Calculated properties

(110)-oriented tetragonal Ga3AuSc4 surface (P4/mmm), 7.1 Å film / HSE06 hybrid DFT (remark: doubtful: it includes the strain energy of another functional's geometry) / surface energy per unit area: 1.22 J m⁻²
L10 CoPt (P4/mmm) / PBEsol+DMFT / largest lasting magnetic moment of any d shell in the paramagnetic regime: 1.409 μB / highest instantaneous on-site magnetic moment of the d electrons: 1.851 μB / quasiparticle mass renormalization: 3.285
(110)-oriented tetragonal MnV2Ti2 surface (I4/mmm), 8.5 Å film / r2SCAN+rVV10 / vacuum work function: 4.79 eV
tetragonal AuRh2La2 (P4/mbm) / SevenNet-l3i5 (machine-learned potential) / ΔH_f: -0.75 eV atom⁻¹
monoclinic CdCa2I6 (C2/m), two-dimensional structure, 2 layers / r2SCAN+D3(BJ) / cleaving energy: 0.18 J m⁻²
cubic NaO3Cl, lithium-for-sodium substitution (Li_Na), 1 in 8 / HSE06 hybrid DFT (remark: doubtful: it includes the strain energy of another functional's geometry) / substitution energy: 0.13 eV
TaNb6 (I4/mmm) / HSE06 hybrid DFT / mean density of states in a window of roughly ±0.4 eV centred on E_F: 1.187 states/eV per atom
monoclinic MoW2NbSe8 (Cm), neutral antisite niobium on the tungsten sublattice (Nb_W) (site 2 of 2), 24-atom cell / HSE06+D3(BJ) / mean density of states in a window of roughly ±0.4 eV centred on E_F: 0.324 states/eV per atom
tetragonal Sn3AgPd12 (P4/mmm) / DFT (PBEsol) / mean density of states in a window of roughly ±0.4 eV centred on E_F: 0.706 states/eV per atom
cubic W4SrO12 (Im-3m), neutral tungsten interstitial (W_i), 34-atom cell / r2SCAN+SOC (remark: doubtful: the cell's symmetry or starting geometry may have kept it from a lower structure) / mean density of states in a window of roughly ±0.4 eV centred on E_F: 0.323 states/eV per atom
cubic Sr6N2BiSb (Fm-3m) / DFT-LDA (remark: doubtful: the gap is so narrow that the bands may be inverted) / effective mass of electrons: 0.16 m_0
hexagonal ZrSSe (P6_3mc) / DD-RSH-CAM / computed largest eigenvalue gap in the neighborhood of the Fermi level: 1.472 eV / computed E_gap (HOMO-LUMO): 1.472 eV [experiment: ZrSSe (alloy, P-3m1): band gap = 1.32 eV (optical absorption)]
orthorhombic Ni3Pd4VGe4 (Amm2), neutral vanadium interstitial, 36-atom cell / DFT (PBEsol) / max. displacement of host atoms: 0.526 Å
(10-11)-oriented rhombohedral Fe6Nb7 surface (R-3m), 12.6 Å film / N12 / magnetic moment: 0.70 μ_B/atom
pyrite-type PtN2, gallium-for-nitrogen substitution (Ga_N), 1 in 16 / rMS-RPBEl (remark: doubtful: it includes the strain energy of another functional's geometry) / substitution energy: 3.19 eV
Nb2CoSi2 (C2/m) / DFT (PBEsol) / computed E_g: 0.00 eV